Computed values

* CdZnSe2 [P3m1]: Stillinger-Weber (force field) energy relative to the R3m structure 0.00 meV/atom
* hexagonal ordered In<sub>0.5</sub>Ga<sub>0.5</sub>S [P6<sub>3</sub>mc, #186]: r2SCAN+rVV10 volume 24 Å³ per atom
* cubic LiAg<sub>2</sub>In [Fm-3m, #225], in the LiAg<sub>2</sub>Ge lattice: PET-OMat-S (machine-learned potential) shear modulus (Hill average) 24.53 GPa, Young's modulus (Hill average) 67.77 GPa, elastic constant C11 106.6 GPa, elastic constant C12 89.23 GPa, elastic constant C44 47.57 GPa, Poisson's ratio (Hill average) 0.381
* WHf2SiO8 [Pm]: r2SCAN meta-GGA mean distance from the W site to its 6 nearest neighbours 2.050 Å
* trigonal PbMgSe<sub>2</sub> [P3m1, #156]: DFT (PBEsol) density 5.111 g/cm³, mean distance to the nearest neighbour 2.662 Å, lattice constant a 4.271 Å, lattice constant c 8.008 Å, mean distance from the Mg site to its 4 nearest neighbours 2.592 Å
* tetragonal BScN<sub>2</sub> [P-4m2, #115]: DFT (PBE) lowest optical phonon at the zone centre (negative if imaginary) 198.0 cm⁻¹
* rocksalt strontium monoselenide [Fm-3m, #225], at 4 GPa: PBEsol+D3(BJ) calculated smallest direct gap 2.395 eV; vs lab value: SrSe (NaCl structure, Fm-3m) at ambient pressure: smallest direct gap = 4.47 eV (2 K, at X)
* Ca2CuO2Cl2 [I4/mmm], +2% biaxial strain in the (001) plane: DFT (PBE) calculated band gap 0.0 eV; vs lab value: unstrained Ca2CuO2Cl2 (I4/mmm): band gap = 2.0 eV (single crystal, 77 K, scanning tunnelling spectroscopy)
* MgSc2Se4 [Fd-3m], on the lattice of MgSc2S4: DFT (PBE) hole mass (harmonic mean over directions) 0.358 m_e
* InTaCl8 [P2], -0.75% biaxial strain in the (010) plane: HSE06@PBE calculated band gap 4.1 eV
* CdZnO2 [R3m], +3% biaxial strain in the (10-10) plane, other dimensions held: r2SCAN meta-GGA calculated smallest direct gap 0.311 eV
* rhombohedral AgInGe<sub>2</sub>O<sub>6</sub> [R-3, #148]: DFT (PBEsol) lattice constant a 5.176 Å, lattice constant c 17.71 Å, density 5.624 g/cm³, mean distance to the nearest neighbour 2.005 Å
* tetragonal Ba<sub>2</sub>LiScO<sub>4</sub> [P4/mmm, #123]: HSE06 hybrid DFT calculated band gap 3.1 eV
* rhombohedral PbSiAs<sub>2</sub> [R3m, #160], +1.5% isotropic strain within the (0001) plane: DFT-LDA volume 29 Å³ per atom
* tetragonal Hf<sub>2</sub>CrN<sub>3</sub> [I4/mmm, #139]: PET-OMat-S (machine-learned potential) elastic constant C44 96.14 GPa, Poisson's ratio (Hill average) 0.268, longitudinal speed of sound in a polycrystal 6.012 km/s, transverse speed of sound in a polycrystal 3.386 km/s, elastic Debye temperature 504.9 K
* TiCoNi2Si8 [Cmmm]: LDA (VWN) calculated band gap 0.0 eV
* rhombohedral ordered Ga<sub>0.2</sub>Al<sub>0.8</sub>As<sub>0.8</sub>Sb<sub>0.2</sub> [R3m, #160]: MACE-MPA-0 (machine-learned potential) (remark: without LO-TO splitting) highest zone-center phonon 339 cm⁻¹
* ordered GaSe<sub>0.75</sub>S<sub>0.25</sub>, isolated sheet, -0.5% equibiaxial in-plane strain: DFT (PBEsol) calculated band gap 2.2 eV
* orthorhombic ordered MoS<sub>0.5</sub>Te<sub>1.5</sub> [Imm2, #44]: optB88-vdW hole mass (harmonic mean over directions) 0.999 m_e
* orthorhombic BiTaTe<sub>4</sub> [Pmn2<sub>1</sub>, #31], -0.8% isotropic strain within the (001) plane: PBE+D3(BJ) volume 30 Å³ per atom
* 2H-niobium(IV) sulfide [P6<sub>3</sub>/mmc, #194], at 0.5 GPa: rev-vdW-DF2 calculated band gap 0.0 eV; vs lab value: NbS2 (2H, P63/mmc) at ambient pressure: band gap = 0 eV (a metal, no gap)
* orthorhombic ordered Ba<sub>0.5</sub>Sr<sub>0.5</sub>ZrO<sub>3</sub> [Imm2, #44]: DFT (PBE) (remark: doubtful: the cell may not be fully relaxed) hole mass (harmonic mean over directions) 1.293 m_e
* elemental rhodium: DFT (PBEsol) density of states within about 0.2 eV of the Fermi level 1.260 states/eV per atom, mean Fermi velocity 6.242 10⁵ m/s, melting point 2211 K; vs lab value: melting point = 2239 K (fcc)
* tetragonal ordered RuGe<sub>0.5</sub>Si<sub>0.5</sub> [P4/mmm, #123]: DFT (PBE) formation energy -0.4 eV per atom